DFT results

Compound	Symmetry	Case	Theory	Remark	Result	observed
InS	Pnnm	+1.5% uniaxial strain along [001], other dimensions held	r2SCAN50	doubtful: a control may not isolate what it is meant to, or may not be quite as described	theoretical direct gap Eg,dir 4.946 eV	unstrained InS (orthorhombic, Pnnm): smallest direct gap = 2.58 eV (single crystal, 10 K, optical absorption)
C4H4TlI3N2	P-1	-	r2SCAN+D3(BJ)	-	longest center-to-vertex distance in the N coordination polyhedron 1.333 Å	-
Ba2ZnGa	Imm2	-	DFT-HSE06	-	volume per atom 32 Å3/atom	-
Nb1 Se2 Te2 Ti1	C2/m	-	MACE-MPA-0 (machine-learned potential)	doubtful: it includes the strain energy of another functional's geometry	E_f -0.7 eV atom⁻¹	-
wolframite-type scandium orthotantalate	-	uniaxial strain ∥ [010]: +1.2%	DFT-HSE06	-	theoretical bandgap energy 5.8 eV	-
In1 Ni2 Pt1 Sc4	R-3m	-	DFT-r2SCAN	-	bulk modulus 110 GPa	-
Ba2 C1 Cl2 N2	C2/m	at the lattice parameters of Eu2CN2Cl2	DFT-PBEsol	-	harmonic mean of the directional hole effective masses 3.021 mₑ	-
Ba3 Ni1	Cmmm	-	DFT-r2SCAN	-	density of electronic states g(E) within roughly 0.2 eV on either side of the Fermi level 0.777 states/eV per atom; mean magnitude of the group velocity on the Fermi surface 3.051 10⁵ m/s	-